{"compound": "PbSn2I6", "space_group": "P-31m", "system": "Tl on Pb's site", "method": "the study of a defect (r²SCAN+rVV10, against HSE06's band edges, with one trapped carrier's self-interaction removed)", "defect's formation energy in mid-gap, under the growth that favours it [eV]": 0.24}
{"compound": "orthorhombic HfMoCo₂Si₂", "space_group": "No. 36", "method": "r²SCAN+rVV10", "volume [Å³ per atom]": 12.8}
{"compound": "tetragonal MgZr₃N₄", "space_group": "No. 139", "method": "r²SCAN", "elongation of the equilibrium shape": 1, "flatness of the equilibrium shape": 1.05, "mean surface energy of the equilibrium shape [J/m²]": 1.53, "formation energy of a 5 nm particle [eV per atom]": -1.634, "sphericity of the equilibrium shape": 0.81}
{"compound": "CuAlGeSiP4", "space_group": "Pc", "method": "r²SCAN", "shear modulus [GPa]": 59, "Young's modulus [GPa]": 147}
{"compound": "Pb2Bi2Te5", "space_group": "P-3m1", "method": "r²SCAN+rVV10", "bulk modulus [GPa]": 30}
{"compound": "orthorhombic Mg₂SnSe₄", "space_group": "No. 65", "method": "r²SCAN+rVV10", "density [g/cm³]": 4.92, "energy above competing phases [meV/atom]": 4, "cohesive energy [eV/atom]": 3.59}
{"compound": "tetragonal Hf₂In₄Sn", "space_group": "No. 127", "method": "PBEsol", "bulk modulus [GPa]": 85}
{"compound": "monoclinic SnSi₉", "space_group": "No. 9", "method": "r²SCAN", "volume [Å³ per atom]": 21.4}
{"compound": "triclinic Mg₃ZnBe₄Te₈", "space_group": "No. 1", "method": "r²SCAN+rVV10", "shear modulus [GPa]": 24, "Young's modulus [GPa]": 62}
{"compound": "cubic Ni₇Co₂O₉", "space_group": "No. 225", "method": "r²SCAN", "volume [Å³ per atom]": 9.1}
{"compound": "LiTiTa3N5", "space_group": "Cmcm", "system": "(112) surface", "method": "r²SCAN", "surface energy [J/m²]": 2.34}
{"compound": "rhombohedral SrSn₂As₂", "space_group": "No. 166", "method": "rev-vdW-DF2", "density [g/cm³]": 5.61, "energy above competing phases [meV/atom]": -56, "states at Fermi level [per eV per atom]": 0.03}
{"compound": "Ca2SiS4", "space_group": "Pnma", "system": "Na on Ca's site", "method": "r²SCAN+rVV10, against HSE06's band edges", "dopant acceptor level above the valence-band top [eV]": 0.97, "defect's deepest level, from the nearer band edge [eV]": 0.97}
{"compound": "tetragonal lithium perrhenate (LiReO₄)", "space_group": "No. 110", "experiment": "LiReO4 (P-1): density 4.81 g/cm³", "method": "r²SCAN", "density [g/cm³]": 5.19, "energy above competing phases [meV/atom]": 10, "cohesive energy [eV/atom]": 5.40}
{"compound": "orthorhombic Fe₄GaAl₅", "space_group": "No. 47", "method": "r²SCAN", "formation energy [eV per atom]": -0.14}
{"compound": "Y4Ge3Si", "space_group": "Pmm2", "method": "r²SCAN", "bulk modulus [GPa]": 87}
{"compound": "trigonal silicon diselenide (SiSe₂)", "space_group": "No. 164", "experiment": "SiSe2 (phase not stated): band gap 2.4 eV", "method": "HSE06", "calculated least direct gap [eV]": 1.78, "calculated band gap with spin-orbit coupling [eV]": 0.96}
{"compound": "cubic V₃WC₃", "space_group": "No. 217", "method": "r²SCAN", "volume [Å³ per atom]": 10.2}
{"compound": "tetragonal Pb₂TiO₄", "space_group": "No. 135", "method": "r²SCAN+U", "volume [Å³ per atom]": 16.3}
{"compound": "hexagonal TiTaN₂", "space_group": "No. 194", "method": "r²SCAN", "volume [Å³ per atom]": 10.1}
{"compound": "Bi4GeTe7", "space_group": "P-3m1", "experiment": "band gap 0.21 eV (electrical resistivity), band gap 0.22 eV (0 K, intrinsic conductivity against temperature)", "method": "HSE06", "calculated least direct gap [eV]": 0.95, "calculated band gap with spin-orbit coupling [eV]": 0.00}
{"compound": "triclinic GdCd₅AlSn₅Sb₃As₉", "space_group": "No. 1", "method": "HSEsol", "remark": "the magnetic order is undecided", "largest atomic moment [μB]": 7.03, "magnetisation [T]": 0.12, "lead of parallel spins over the best other order [meV per magnetic atom]": -1}
{"compound": "K2Cu2ThS4", "space_group": "C2/m", "method": "HSE06", "magnetic moment [μB per atom]": 0.00}
{"compound": "BiCu2BS4", "space_group": "I-4", "system": "(101) surface", "method": "r²SCAN", "surface energy [J/m²]": 0.14}
{"compound": "(101̄6) 4H-gallium(III) arsenide surface", "experiment": "GaAs (zinc-blende, F-43m): surface energy 0.86 J/m² ((110) face)", "method": "LDA", "surface energy [J/m²]": 0.87}
{"compound": "orthorhombic Ta₂BSb", "space_group": "No. 63", "method": "r²SCAN", "formation energy [eV per atom]": -0.37}
{"compound": "hexagonal CaZnGe", "space_group": "No. 194", "method": "PBEsol", "formation energy [eV per atom]": -0.56}
{"compound": "Ac2GaAlO6", "space_group": "Fm-3m", "method": "PBEsol", "mean surface energy of the equilibrium shape [J/m²]": 1.40, "flatness of the equilibrium shape": 1, "elongation of the equilibrium shape": 1, "sphericity of the equilibrium shape": 0.97, "formation energy of a 5 nm particle [eV per atom]": -2.947}
{"compound": "tetragonal Sc₂GeSe", "space_group": "No. 141", "method": "r²SCAN", "magnetic moment [μB per atom]": 0.00}
{"compound": "orthorhombic Mg₆SbAsN₂", "space_group": "No. 51", "method": "r²SCAN+rVV10", "bulk modulus [GPa]": 92}
{"compound": "Zn3C4H4Cl6", "space_group": "P-1", "method": "r²SCAN", "formation energy [eV per atom]": -0.77}
{"compound": "KGaO2", "space_group": "Pbca", "method": "r²SCAN", "electronic permittivity by r2SCAN": 2.95}